{"formula": "hauerite (manganese disulfide)", "xc": "PBEsol", "lattice constant a [Å]": 5.436, "measured": "a = 6.108 Å (C2 (pyrite type), diffraction)"}
{"formula": "type-I clathrate Ba₄Cu₃Ge₂₀", "xc": "BEEF-vdW", "lattice constant a [Å]": 10.900, "measured": "a = 10.676 Å (diffraction)"}
{"formula": "cassiterite (tin dioxide)", "xc": "AM05", "lattice constant a [Å]": 4.776, "lattice constant c [Å]": 3.207, "measured": "a = 4.74, c = 3.19 Å (rutile)"}
{"formula": "La₁₀OSe₁₄", "sg": "I4₁/acd", "xc": "PBE", "lattice constant a [Å]": 16.005, "measured": "a = 15.888, c = 21.014 Å (153 K, diffraction)"}
{"formula": "CeSn₃", "sg": "Pm-3m", "xc": "r2SCAN", "lattice constant a [Å]": 4.737, "measured": "a = 4.722 Å (ordered Cu3Au type)"}
{"formula": "zinc manganite", "sg": "I4₁/amd", "xc": "PBEsol", "lattice constant a [Å]": 5.669, "lattice constant c [Å]": 9.209, "measured": "a = 8.087 Å (tetragonally distorted spinel)"}
{"formula": "LBO (lithium triborate)", "sg": "Pna2₁", "xc": "optB88-vdW", "lattice constant a [Å]": 8.385, "lattice constant b [Å]": 7.372, "lattice constant c [Å]": 5.221, "measured": "a = 8.445, b = 7.365, c = 5.156 Å (273 K, diffraction, on the paper's own axes)"}
{"formula": "Pt₂B", "sg": "P6₃/mmc", "xc": "PBE0", "lattice constant a [Å]": 2.913, "lattice constant c [Å]": 10.344}